DFT results

GaInPSb [Pmm2, #25] (-2.4% biaxial strain in the (001) plane) was studied in PW91 (remark: without LO-TO splitting), where its top zone-centre optical mode equals 304 cm⁻¹.
Within TPSS, NbO8Ta2Ti [Immm, #71] (at 2 GPa) is found to have a mean density of states in a window of roughly ±0.4 eV centred on E_F of 0.513 states/eV per atom.
Al2GaP2As [P3m1] (+1.5% biaxial strain in the (10-10) plane) was studied in DFT (PBEsol), where its calculated electronic band gap equals 0.99 eV.
full-Heusler MnPd2Sb was studied in DFT (PBEsol), where its cell volume per atom equals 16.1 A^3/atom. Measurements on it find a volume of 16.48 Å³/atom (diffraction).
Within DFT (PBE), AgF2Li [R-3m, #166] (-2% uniaxial strain along [1-100]) is found to have an a-axis lattice constant of 3.003 Å, a c of 18.92 Å, a density of 5.080 g/cm^3, a nearest-neighbor distance averaged over all atoms of 2.039 Å, a shortest F–neighbor distance in the first coordination shell of 2.026 Å and a longest F bond length in the first coordination shell of 2.079 Å.
ordered Zr0.25Ti0.75O2 [C222, #21] (-1.2% biaxial strain in the (100) plane) was studied in DFT (PBEsol), where its a-axis lattice constant equals 5.480 Å, its lattice parameter b equals 9.775 Å, its c equals 5.349 Å, its density equals 4.205 g/cm^3, its nearest-neighbor distance averaged over all atoms equals 1.937 Å and its shortest O–neighbor distance in the first coordination shell equals 1.906 Å.
Within DFT (PBEsol), fluorite-type CoSi2 (-1% biaxial strain in the (001) plane) is found to have a cell volume per atom of 12.5 A^3/atom. Experiment gives unstrained CoSi2 (Fm-3m) a volume of 12.87 Å³/atom (diffraction).
MnO8Ru3 [C2/m, #12] (+1.5% biaxial strain in the (001) plane) was studied in DFT (PBE), where its calculated electronic band gap equals 0.00 eV.
C2SiTi [P3m1, #156] (-1% biaxial strain in the (0001) plane) was studied in DFT-LDA, where its cell volume per atom equals 11.3 A^3/atom.
Within MACE-MPA-0 (machine-learned potential), SnS [P-6m2] is found to have a cell volume per atom of 25.1 A^3/atom. Experimentally, SnS (Pnma) has a volume of 24.54 Å³/atom (diffraction).
Within r2SCAN+rVV10, Fe [I4/mmm, #139] is found to have a mean density of states in a window of roughly ±0.4 eV centred on E_F of 1.137 states/eV per atom and a highest spin moment of any atom of 2.316 μ_B. As measured, Fe (γ, Fm-3m) has an ordered moment of 0.7 μB (for Fe, neutron diffraction).
Within DFT (PBEsol), ordered AlP0.5As0.5 [R3m, #160] (+1.2% biaxial strain in the (0001) plane) is found to have a calculated lowest direct bandgap of 1.994 eV.
ordered Ge2.5Si0.5N4 [I-4, #82] (-3% biaxial strain in the (100) plane) was studied in HSE06@PBE, where its calculated electronic band gap equals 3.85 eV.
A 2D sheet of In2Te3 (+1.5% biaxial strain in its plane) was studied in revPBE, where its calculated electronic band gap equals 0.00 eV.
Within DFT-LDA, Ge4SSeTe2 [Cm, #8] is found to have a m_e* of 0.25 m_0.
ordered Mg0.5Zn0.5O [P-4m2, #115] (-1% biaxial strain in the (001) plane) was studied in PBEsol0, where its calculated lowest direct bandgap equals 4.415 eV. In the lab, Mg0.5Zn0.5O (alloy, P63mc) shows a band gap of 4.5 eV (film).
Sn3Ge6Si [R3m] (+1% biaxial strain in the (0001) plane) was studied in MACE-MPA-0 (machine-learned potential), where its cell volume per atom equals 26.7 A^3/atom.
Within DFT (PBEsol), a 2D sheet of O2Ta is found to have a work function φ of 5.20 eV.
Within DFT (PBE), Fe5Ni2 [C2/m] (+1.2% biaxial strain in the (001) plane) is found to have an a-axis lattice constant of 16.98 Å, a lattice parameter b of 3.983 Å, a c of 2.458 Å, a density of 8.032 g/cm^3, a nearest-neighbor distance averaged over all atoms of 2.455 Å and a shortest Fe–neighbor distance in the first coordination shell of 2.448 Å.
BiKO2 [R-3m, #166] (at 7.5 GPa) was studied in r2SCAN meta-GGA, where its m_e* equals 0.35 m_0.
ordered Cd0.5Hg0.5Te [P3m1, #156] was studied in DFT (PBE), where its cell volume per atom equals 36.6 A^3/atom.
Within DFT (PBE), VTaC2 [P-6] (remark: doubtful: the average over energy may be far from the value at the Fermi level itself, and can even change the other way) is found to have a mean density of states in a window of roughly ±0.4 eV centred on E_F of 0.480 states/eV per atom.
Within HSE06@PBE, AsB [P-6m2, #187] is found to have a calculated electronic band gap of 0.90 eV. Measurements on AsB (zincblende, F-43m) find a band gap of 1.83 eV (single crystal, UV-Vis transmission).
PdPt3Si4Zr4 [Pm, #6] was studied in SevenNet-l3i5 (machine-learned potential), where its formation energy equals -1.13 eV per atom.
Within MACE-MPA-0 (machine-learned potential), ordered Ga0.5Al0.5As [Ima2, #46] is found to have an energy relative to the ordered R3m structure of -0.260 meV atom⁻¹.
Within DFT (PBE), ilmenite-type NaNbO3 [R-3] (-2% uniaxial strain along [11-20]) is found to have a c of 15.93 Å, a density of 4.126 g/cm^3, a nearest-neighbor distance averaged over all atoms of 1.990 Å, a shortest O–neighbor distance in the first coordination shell of 1.890 Å, a longest O bond length in the first coordination shell of 1.902 Å and an average transverse strain of 0.655 %. When unstrained NaNbO3 (Pbcm) is measured, the density is 4.57 g/cm³ (theoretical (X-ray) density). When unstrained NaNbO3 (R-3) is measured, a = 5.335, c = 15.611 Å (powder, Powder X-ray Rietveld refinement).
Within r2SCAN meta-GGA, CSi [Pmma, #51] (at 4 GPa) is found to have a longest C bond length in the first coordination shell of 1.563 Å and a volume strain ε_V of -1.970 %.
A 2D sheet of BiSbSe4Sn was studied in HSE06@PBE, where its calculated lowest direct bandgap equals 1.113 eV.
Sn4ZnTe5 [I4/mmm] was studied in DFT (PBEsol), where its formation energy equals -0.23 eV per atom.
Within MS2, zircon-type HfO4Si is found to have a calculated electronic band gap of 5.69 eV. Measurements on HfO4Si (amorphous) find a band gap of 6.0 eV.
Within PBE+D3, InB2P3 [R3] (-1% biaxial strain in the (11-20) plane) (remark: doubtful) is found to have a m_e* of 0.36 m_0.
Within revPBE+D3(BJ), As2GaIn4Sb3 [I-4m2, #119] is found to have a calculated electronic band gap of 0.00 eV.